Experimentally, Bi2Se3 (R-3m) has a volume of 28.38 Å³/atom (diffraction). DFT-r2SCAN predicts that Bi2Se3 [Pnnm] has a volume per atom of 31.6 A^3/atom.

Experiment gives FSSm (P4/nmm) a volume of 17.18 Å³/atom (diffraction). DFT-r2SCAN predicts that FSSm [P4/nmm] has a volume per atom of 17.2 A^3/atom.

In experiments on NiTa2 (I4/mcm), the volume is 15.55 Å³/atom (diffraction). DFT-r2SCAN gives CuAl2-type NiTa$_{2}$ [I4/mcm] a volume per atom of 15.4 A^3/atom.

r2SCAN+rVV10 gives CuMgP [Pnma] a volume per atom of 14.6 A^3/atom.